Simulation summary

- rhombohedral ordered Sn0.4Si0.6 (space group R-3m): PET-OMat-S (machine-learned potential) lowest optical phonon at the zone centre (negative if imaginary) 26.49 cm⁻¹
- cubic Li2PdIn (space group F-43m): PET-OMat-S (machine-learned potential) volume 16.4 Å³ per atom
- hexagonal MgZnGeSb2 (space group P-6m2): PET-MAD-S 1.6 (machine-learned potential) bulk modulus 39 GPa
- C15 CaNi2, at p = 1.5 GPa: DFT-PBE density of states within about 0.2 eV of the Fermi level 0.924 states/eV per atom
- tetragonal ordered Hf0.5Zr0.5O2 (space group I4_1/a), +1.5% [001] uniaxial strain: optB88-vdW hole mass (harmonic mean over directions) 1.264 m_e
- B1 sodium iodide, under biaxial strain of +2.4% in the (001) plane, other dimensions fixed: MACE-MPA-0 (machine-learned potential) energy relative to the unstrained cell 4.173 meV/atom, mean in-plane stress, positive in tension 0.743 GPa
- tetragonal Ca2RuSnO6 (space group P4/mmm), keeping the Pb2RuSnO6 lattice: SCAN (remark: doubtful: a missing or small moment may come from starting with too little spin, or none) magnetic moment 0.00 μB per atom
- trigonal ordered Mg0.5Zn0.5O (space group P3m1): DFT-PBE volume 12.4 Å³ per atom
- LaRh3Ga2 (space group P6/mmm), -1% biaxial strain in the (0001) plane: MACE-MPA-0 (machine-learned potential) energy relative to the unstrained cell 2.586 meV/atom, mean in-plane stress, positive in tension -2.363 GPa
- monoclinic Ru3NiGeSi3 (space group Pm): DFT (LDA) (remark: doubtful: it includes the strain energy of another functional's geometry) formation energy -0.52 eV per atom
- GeBiInS4, nanosheet: DFT-r2SCAN (remark: doubtful) ionization energy 6.21 eV
- trigonal ordered Al0.5In0.5P (space group P3m1): DFT-PBEsol volume 21.1 Å³ per atom
- YAl5N6 (space group P-3m1), on the lattice of YGa5N6: DFT-PBEsol electron effective mass 0.57 electron masses
- tetragonal K3Cd2Cl7 (space group I4/mmm), under biaxial strain of -2.25% in the (100) plane, other dimensions fixed: DFT-PBE mean distance to the nearest neighbour 2.734 Å, shortest distance from Cd to its first shell of neighbours 2.534 Å, longest distance from Cd to its first shell of neighbours 2.646 Å
- trigonal In2BPSb2 (space group P3m1): DFT-PBE elastic Debye temperature 238.2 K
- rhombohedral VCr3Si4 (space group R3), ε_biax = +2.4% in the (0001) plane: DFT-PBEsol strain normal to the (0001) plane -1.668 %
- orthorhombic TiHf2NbO8 (space group Cmmm), ε_biax = +2.4% in the (001) plane: DFT-PBEsol longest distance from Hf to its first shell of neighbours 2.128 Å, strain normal to the (001) plane -1.585 %
- orthorhombic SnGa2O4 (space group Ama2), [001]–[100] shear strain: +6.75%: GLLB-SC calculated band gap 4.76 eV
- AuAg2In2 (space group Aea2), at 8 GPa: DFT-PBE calculated band gap 0.00 eV
- monoclinic ordered Ta0.25Nb0.75WMo (space group Cm), +3% strain along the [100] axis, no transverse cell relaxation: DFT-PBE mean distance to the nearest neighbour 2.743 Å, shortest distance from Ta to its first shell of neighbours 2.810 Å, longest distance from Ta to its first shell of neighbours 2.844 Å
- orthorhombic Mo7CrN8 (space group Pmm2), ε_biax = +1.2% in the (001) plane: DFT (LDA) calculated band gap 0.00 eV
- tetragonal Ba2TaRuO6 (space group P4/mmm), -1% [100] uniaxial strain: MACE-MPA-0 (machine-learned potential) volume 14.0 Å³ per atom
- rhombohedral ordered ScIn0.5Al0.5O3 (space group R3): MACE-MPA-0 (machine-learned potential) formation energy -3.01 eV per atom
- hexagonal Tm3Ni7B2 (space group P6_3/mmc): DFT-PBE volume 12.9 Å³ per atom
- rhombohedral AgNaCl2 (space group R-3m): DFT-PBEsol lowest optical phonon at the zone centre (negative if imaginary) 86.27 cm⁻¹
- MgO (space group F-43m), on the lattice of ZnO: PBEsol+D3 shear modulus (Hill average) 37.12 GPa, Young's modulus (Hill average) 101.6 GPa, elastic constant C11 144.7 GPa, elastic constant C12 120.2 GPa, elastic constant C44 74.62 GPa; vs experimental value: unstrained MgO (periclase, Fm-3m): shear modulus 130 GPa (298 K); unstrained MgO (rock-salt, Fm-3m): Young's modulus 300 GPa
- rhombohedral ScBi2GaO6 (space group R-3): DFT-HSE06 calculated band gap 3.91 eV
- hexagonal Co3Pd (space group P-6m2): DFT-PBEsol formation energy 0.09 eV per atom
- monoclinic Pb3HgS3Se (space group Pm): DFT-PBE (remark: doubtful: it includes the strain energy of another functional's geometry) formation energy -0.36 eV per atom
- tetragonal GeInSbS4 (space group I-4m2): SCAN (remark: doubtful: it includes the strain energy of another functional's geometry) formation energy -0.31 eV per atom
- trigonal lanthanum yttrium sulfide (space group P3m1), +3.6% [0001] uniaxial strain: GW (G0W0 from PBE) calculated smallest direct gap 3.354 eV; vs experimental value: unstrained LaYS3 (P21/m): band gap 2.0 eV (at an unstated temperature)
- Nb (space group Im-3m): MACE-MPA-0 (machine-learned potential) volume 18.2 Å³ per atom; vs experimental value: volume 17.98 Å³/atom (diffraction)